Simulation summary

A (001)-oriented surface of tetragonal V2MoSe (space group No. 129) was studied in DFT (r2SCAN), where its surface energy equals 0.07 J m-2. Within time-dependent r²SCAN, orthorhombic LiAl3V2S8 (space group No. 44) is found to have an energy of the dominant peak in the electron energy-loss spectrum from time-dependent DFT of 20.5 eV. Within DFT (r2SCAN), tetragonal Mn4Al3Si5 (space group No. 99) is found to have a shear modulus G of 138 GPa and an elastic modulus of 331 GPa. orthorhombic Mn3As (space group No. 63) was studied in DFT (r2SCAN), where its E_f equals -0.28 eV/atom. Within r²SCAN+rVV10, YBiTe3 (space group R-3m) is found to have a shear modulus G of 16 GPa and an elastic modulus of 41 GPa. Experiment gives Cu3TaSe4 (P-43m) a band gap of 2.43 eV (powder, optical absorption). sulvanite-type Cu3TaSe4 (space group P-43m) was studied in hybrid DFT (HSE06), where its calculated min. direct gap equals 3.10 eV, its calculated band gap with SOC equals 2.49 eV, its mass density equals 6.00 g/cm³ and its formation energy with respect to competing phases equals -127 meV per atom. Within DFT (r2SCAN), Sr2MgOsO6 (space group I4/m) is found to have a largest atomic magnetic moment of 0.90 μ_B, a net magnetization of 0.19 T, an absolute DOS spin polarization at EF of 100 % and an energetic preference for ferromagnetism over the lowest-lying alternative ordering of 32 meV per magnetic atom. Within Boltzmann equation in the hybrid HSE06, monoclinic Rb3Ca2VMo2O12 (space group No. 15) (temperature: 300) is found to have a HSE06 lattice thermal conductivity κ_lat at 300 K, averaged over x, y and z of 0.56 W/m·K, a phonon thermal conductivity κph in the direction where it is lowest, from the Boltzmann equation with HSE06 at 300 K of 0.52 W/m·K, a max/min LTC anisotropy at 300 K (DFT-HSE06 + BTE) of 1.17, a HSE06-BTE average phonon linewidth normalized by frequency at 300 K of 7.93 % and a relative coherence contribution to the lattice thermal conductivity at 300 K (BTE, HSE06) of 60.90 %. A (11-21)-oriented surface of trigonal Be7SnTe8 (space group No. 156) was studied in r²SCAN+rVV10, where its surface energy equals 0.53 J m-2. orthorhombic Cs2ZnTe2 (space group No. 72) was studied in hybrid DFT (HSE06), where its average volume per atom equals 43.8 Å^3/atom. Within HSEsol, monoclinic Na2PdC4 (space group No. 12) is found to have a net spin moment of 0.00 μB per atom. Within DFT (r2SCAN), hexagonal Cu7Ge2 (space group No. 189) is found to have a net spin moment of 0.00 μB per atom. tetragonal KAlTe2 (space group No. 122) was studied in hybrid DFT (HSE06), where its calculated Eg equals 2.94 eV. Within DFT (r2SCAN), tetragonal TiFeRhAl (space group No. 129) is found to have an average volume per atom of 12.9 Å^3/atom. A (10-2)-oriented surface of monoclinic Li4Al8Nb3VN16 (space group No. 4) was studied in DFT (r2SCAN) (remark: perhaps lowered by a distortion), where its surface energy equals 1.80 J m-2. triclinic Mg4Ti3O10 (space group No. 2) was studied in DFT (r2SCAN), where its E_f equals -3.19 eV/atom. Within the Bethe-Salpeter equation (on r²SCAN's bands), tetragonal Sr2HfTiO6 (space group No. 87) is found to have a S1 exciton binding energy (BSE) of 0.708 eV, a splitting between the lowest singlet and the lowest bright exciton of 379 meV, an energy of the first non-dark singlet exciton relative to the lowest singlet of 368 meV, a total oscillator strength density of the lowest-lying bright exciton of 1.16 per nm³, a lowest bright exciton oscillator strength for optimally polarised light of 3.5 per nm³ and a singlet–triplet energy gap ΔEST of 91.6 meV. hexagonal ordered InSe0.75S0.25 (space group No. 186) was studied in derived from AMSET without the carriers' screening of phonons (r²SCAN's bands fitted to HSE06's, with spin-orbit coupling), and from the phonons' Boltzmann equation (r²SCAN+rVV10), where its zT_max (n-type, 300 K, calculated κ_lat) equals 0.01. Within DFT (r2SCAN), cubic CuIn8O8 (space group No. 225) is found to have an average volume per atom of 15.9 Å^3/atom. A (11-21)-oriented surface of hexagonal Rh2Si (space group No. 189) was studied in DFT (r2SCAN), where its surface energy equals 1.80 J m-2. triclinic NaReO4 (sodium perrhenate) (space group No. 2) was studied in r²SCANh, where its calculated Eg equals 5.82 eV. trigonal HgGeTe (space group No. 156) was studied in r²SCAN+rVV10, from the Fermi surface, where its mean plasma frequency equals 3.64 eV. Within r²SCAN+rVV10, a (110)-oriented surface of alpha-LiMgP is found to have an IP of 4.84 eV. Within DFT (r2SCAN), hexagonal ScPt2B (space group No. 180) is found to have an average volume per atom of 15.1 Å^3/atom. orthorhombic ScBeB4 (space group No. 65) was studied in DFT (r2SCAN), where its shear modulus G equals 160 GPa and its elastic modulus equals 377 GPa. Within r²SCAN+U, monoclinic Fe5O8 (space group No. 9) is found to have a largest atomic magnetic moment of 3.90 μ_B, a net magnetization of 0.00 T and an energetic preference for ferromagnetism over the lowest-lying alternative ordering of -166 meV per magnetic atom. Within DFT (r2SCAN), trigonal Hf2CO2 (space group No. 164) is found to have an E_f of -2.55 eV/atom. rhombohedral Si2As (space group No. 166) was studied in hybrid DFT (HSE06), where its calculated Eg equals 0.75 eV. Within HSEsol, rhombohedral Al3SiBC2 (space group No. 160) is found to have a net spin moment of 0.00 μB per atom. tetragonal KCo2P2 (space group No. 139) was studied in DFT (r2SCAN), where its net spin moment equals 0.00 μB per atom. Within DFT (r2SCAN), orthorhombic NaNbSiO5 (space group No. 33) is found to have a bulk modulus K of 50 GPa. hexagonal GaAlTeSe (space group No. 186) was studied in r²SCAN+rVV10, where its average volume per atom equals 27.6 Å^3/atom.